Compound; Symmetry; System; experiment; Method; Remark; Result
CrF7K2Zn; Imma, no. 74; -; -; PBE+U; -; E_form -3.0 eV per atom
NaTl-type LiZn; -; -; -; GGA-PBEsol; without LO-TO splitting; maximum zone-center phonon frequency (no LO-TO splitting) 419 1/cm
monoclinic HfO2; -; (001) plane strained biaxially by -2%; -; PW91; doubtful; harmonic average of the effective mass of holes over crystal directions 2.977 m_e
Al7As6P; Imm2, no. 44; -; -; GGA-PBE; doubtful; m_e* 0.33 m_e
Bi3SbY4; Pm-3m, no. 221; -; -; MACE-MPA-0 (machine-learned potential); -; lowest optical-branch frequency at the BZ center (negative for an imaginary mode) 45.39 1/cm
ordered Hf0.4Zr0.6C; R-3m, no. 166; -; -; r²SCAN+rVV10; doubtful: it includes the strain energy of another functional's geometry; E_form -1.1 eV per atom
Hf2O8SiZr; Pmm2, no. 25; -; -; GGA-PBE; -; "theoretical density 7.687 g/cm³; mean nearest-neighbour (NN) spacing 1.985 Å; lattice parameter a 3.475 Å; unit-cell edge length b 3.507 Å; lattice parameter c 10.71 Å; average distance from the Si site to its 4 nearest neighbors 1.913 Å"
ordered Hf0.5Zr0.5O2; I41/a, no. 88; -; -; PBE0@PBE; -; calculated electronic band gap 7.0 eV
BrN4SiY3; P-43m, no. 215; sheared by +1.5% between the [110] and [001] axes; -; GGA-PBE; -; "mean nearest-neighbour (NN) spacing 2.117 Å; minimum first-shell distance around Br 2.619 Å; distance from Br to its farthest first-shell neighbor 2.728 Å"
TiO2-II; Pbcn; -1.5% uniaxial strain along [001]; -; SevenNet-l3i5+D3(BJ) (machine-learned potential); -; lowest optical-branch frequency at the BZ center (negative for an imaginary mode) 132.3 1/cm
CoIr7Ti4; C2/m, no. 12; -; -; RPBE; -; N(E) within ~0.4 eV of E_F 1.240 states/eV per atom
ordered In0.75Ga0.25P; P-43m, no. 215; -3% biaxial strain parallel to (001), zero out-of-plane strain; In0.75Ga0.25P (P63mc): band gap = 1.6 eV (nanostructure, 10 K, photoluminescence assigned to band-to-band emission); GGA-PBEsol; -; calculated electronic band gap 1.1 eV
Hg3Se2Te3Zn2; R3m, no. 160; -; -; GGA-PBE; -; lowest optical-branch frequency at the BZ center (negative for an imaginary mode) 16.62 1/cm
Al3PtRh2; Cmmm, no. 65; -; -; r²SCAN; doubtful: it includes the strain energy of another functional's geometry; E_form -1.1 eV per atom
zinc-blende GaP; F-43m; -; volume = 20.24 Å³/atom (diffraction); r²SCAN; -; volume 20 Å^3/atom
BiMg3Sb; P3m1, no. 156; +1.6% biaxial strain parallel to (0001), zero out-of-plane strain; -; GGA-PBEsol; -; lowest optical-branch frequency at the BZ center (negative for an imaginary mode) 60.86 1/cm